Calculated properties

Within r2SCAN meta-GGA, Co₂Sb₂Zr in P3̄m1 is found to have an atomic volume of 18 Å³ per atom.

As measured, C10H4N4S4 (P21/c) has an optical gap of 2.61 eV (powder, diffuse reflectance). C₁₀H₄N₄S₄ in P2₁/c was studied in HSE03, where its calculated direct gap E_g,dir equals 2.055 eV.